Calculated properties

crystal & space group & case & method & result & experiment \\
\hline
YTaN$_{2}$O(010) surface & Pmc2$_{1}$, orthorhombic & 18.4 Å thick & HISS+SOC & calculated smallest valence-to-conduction band gap at the same k-point 3.922 eV & bulk YTaN2O (alloy, Pnma): band gap 2.1 eV (diffuse reflectance) \\
imiterite (Ag2HgS2) & P21/c & (010) surface, 3.9 Å film & r²SCAN+SOC & ionization potential 5.42 eV & - \\